MnFe2Ru (space group P4/mmm) by r²SCAN → calculated bandgap 0.00 eV
monoclinic Cu6Al2CrTiO10 (space group #8) by r2SCAN+U → calculated bandgap 0.85 eV
cubic CuFeO2 (space group #199) by r2SCAN+U → calculated bandgap 1.64 eV; vs observed: CuFeO2 (R-3m): band gap = 1.15 eV (optical)
monoclinic CuZrSbO5 (space group #14) by r2SCAN+rVV10 → calculated bandgap 0.27 eV
orthorhombic Mg2MnSnO6 (space group #73) by r2SCAN+U+rVV10 → calculated bandgap 2.11 eV
cubic LiCuMn3Se4 (space group #215) by HSE → calculated bandgap 3.08 eV
B2 ScCo by r²SCAN → calculated bandgap 0.00 eV; vs observed: band gap = 0 eV (CsCl type, a metal, no gap)
cubic BaLaO2 (space group #227) by r²SCAN → calculated bandgap 0.00 eV